Simulation summary

Q: What does DFT (r2SCAN) give for Br on the I site in rhombohedral Sr2RbO6I (#148) (1/4 substitution) (remark: doubtful)?
A: The substitution energy E_sub is 4.78 eV.

Q: What does MS1 give for monoclinic Y4N2STe2 (#12)?
A: The hole conductivity effective mass (directional harmonic mean) is 0.382 m₀.

Q: What does r²SCAN+D3(BJ)-ATM give for Rh on the Cu site in T′-phase CuLa2O4 (1/5 substitution) (remark: doubtful: the run may have ended in a false, metastable or unconverged electronic or spin state)?
A: The mean density of states in a window of roughly ±0.4 eV centred on E_F is 0.193 states/eV per atom, the spin polarization P close to the Fermi level is -47.52 %, the total spin magnetic moment of the cell is 2.542 μ_B and the maximum atom-resolved spin moment is 0.925 μ_B.

Task: estimate the hybrid DFT (HSE06) result for Pb on the Na site (next to 4 As, 5 Na and 3 Tl) in monoclinic TlNa2As (#11) (1/24 substitution) (remark: doubtful: it includes the strain energy of another functional's geometry).
Answer: substitution energy E_sub 1.16 eV

Q: What does hybrid DFT (HSE06) give for the (11-20) facet of rhombohedral BiKSeTe (#160) (film thickness 4.4 Å)?
A: The theoretical bandgap is 2.48 eV.

Q: What does DFT (r2SCAN) give for NpB2C (R-3m)?
A: The mean density of states in a window of roughly ±0.4 eV centred on E_F is 0.530 states/eV per atom, the spin polarization P close to the Fermi level is 58.12 % and the maximum atom-resolved spin moment is 3.352 μ_B.
In experiments on it, the ordered moment is 1.05 μB (for Np, 4 K, 237Np Mössbauer spectroscopy).

Q: What does DFT (r2SCAN) give for a neutral Sc-on-Si antisite in Sc6Si2Te3Se (P-1) (36-atom cell, from the pure elements) (remark: doubtful: the cell, or its vacuum, may be too small for this result)?
A: The defect formation enthalpy ΔH_f is 4.04 eV.

Task: estimate the DFT (LDA) result for monoclinic MoGe2O6 (#15) (remark: doubtful: the run may have ended in a false, metastable or unconverged electronic or spin state).
Answer: net magnetization 0.00 μB/atom

Task: estimate the SevenNet-0 (machine-learned potential) result for monoclinic Sr3STeSe (#10).
Answer: B_0 39 GPa

Q: What does hybrid DFT (HSE06) give for the (110) facet of monoclinic PbAg2Br4 (#12) (film thickness 8.5 Å)?
A: The E_vac − E_CBM is 3.08 eV.

Task: estimate the DFT-PBEsol result for tetragonal AlCoMn (#129).
Answer: net magnetization 0.52 μB/atom

Q: What does optB88-vdW give for rhombohedral Sn2ScNaO6 (#146)?
A: The theoretical bandgap is 2.32 eV.

Task: estimate the DFT-PBEsol result for the (11-20) surface of In3Ga2P2Sb3 (R3m) (4.3 Å film).
Answer: ionization potential 5.08 eV

Task: estimate the PET-OMat-S (machine-learned potential) result for Cr on the Pd site in orthorhombic Pd2Ta (#71) (1/18 substitution).
Answer: substitution energy E_sub 1.89 eV

Task: estimate the DFT-PBEsol result for Lu2S3O (Cm).
Answer: effective mass of electrons 0.64 m₀

Q: What does hybrid DFT (HSE06) give for a neutral Al-site vacancy (site 2 of 2) in rhombohedral Al2Zn3Te6 (#146) (periodic cell with 33 atoms)?
A: The theoretical widest band gap in the vicinity of the Fermi level is 1.821 eV, the theoretical E_gap (HOMO-LUMO) is 0.000 eV, the total spin magnetic moment of the cell is 1 μ_B and the maximum atom-resolved spin moment is 0.157 μ_B.

Q: What does hybrid DFT (HSE06) give for tetragonal GaKTe2 (#122)?
A: The formation energy is -0.79 eV atom⁻¹.

Task: estimate the SevenNet-l3i5 (machine-learned potential) result for In3Au6Bi2Sb (Cm).
Answer: formation energy -0.11 eV atom⁻¹

Q: What does DFT-PBEsol give for the (100) facet of tetragonal ZrMn2Ge2 (#139) (film thickness 5.6 Å)?
A: The vacuum work function is 4.38 eV.

Q: What does DFT (r2SCAN) give for the (11-20) facet of rhombohedral RhCoLa2O6 (#148) (film thickness 11.2 Å)?
A: The ionization potential is 5.09 eV.

Q: What does hybrid DFT (HSE06) give for Bi on the Sn site (next to 3 S and 3 Te) in monoclinic SnGe2STe2 (#6) (1/4 substitution)?
A: The theoretical widest band gap in the vicinity of the Fermi level is 0.415 eV and the theoretical E_gap (HOMO-LUMO) is 0.000 eV.

Task: estimate the Stillinger-Weber (force field) result for orthorhombic HgCd2S2Se (#44) (remark: without LO-TO splitting).
Answer: highest Γ-point phonon frequency 372 cm⁻¹

Task: estimate the hybrid DFT (HSE06) result for the neutral O self-interstitial in orthorhombic ZrFe2O5 (#63) (48-atom host supercell, chemical potentials taken from the elemental phases) (remark: doubtful: it includes the strain energy of another functional's geometry).
Answer: defect formation enthalpy ΔH_f 1.05 eV

Q: What does DFT (r2SCAN) give for the (11-20) facet of trigonal VTa2O6 (#162) (film thickness 5.2 Å)?
A: The maximum atom-resolved spin moment is 1.988 μ_B.

Task: estimate the DFT-PBEsol result for the (11-20) surface of Ba2NiGe (R3m) (6.4 Å film).
Answer: vacuum work function 2.63 eV

Q: What does hybrid DFT (HSE06) give for the (110) facet of tetragonal Pt2RuSc3 (#123) (film thickness 4.6 Å)?
A: The vacuum work function is 3.76 eV.

Q: What does HISS+SOC give for an ultrathin sheet of monoclinic Bi5SbS4Te5 (#8) (2 ML)?
A: The theoretical bandgap is 0.51 eV.

Q: What does RS-DDH give for F substituting for O (site 1 of 3) in Ca2AlTaO6 (P21/c) (1 in 24)?
A: The theoretical widest band gap in the vicinity of the Fermi level is 4.427 eV, the theoretical E_gap (HOMO-LUMO) is 2.183 eV, the total spin magnetic moment of the cell is 1 μ_B and the maximum atom-resolved spin moment is 0.431 μ_B.

Task: estimate the DFT-PBEsol result for neutral antisite S on the Te sublattice (site 1 of 5) in monoclinic Ge7S2Te5 (#8) (56-atom host supercell, chemical potentials taken from the elemental phases).
Answer: defect formation enthalpy ΔH_f -0.20 eV

Q: What does hybrid DFT (HSE06) give for a film with its surfaces parallel to the (10-10) planes of Cd2MgS3 (≈10-Å-thick layer, film plane {211} in the underlying cubic frame, outermost Cd exchanged for Zn)?
A: The theoretical bandgap is 2.01 eV.

Task: estimate the DFT-PBEsol result for Nb on the Si site in tetragonal HfCo2Si2 (#139) (1/10 substitution).
Answer: mean density of states in a window of roughly ±0.4 eV centred on E_F 0.621 states/eV per atom

Task: estimate the hybrid DFT (HSE06) result for the (001) surface of ZrMoSi (Pnma) (8.2 Å film).
Answer: mean density of states in a window of roughly ±0.2 eV centred on E_F 0.514 states/eV per atom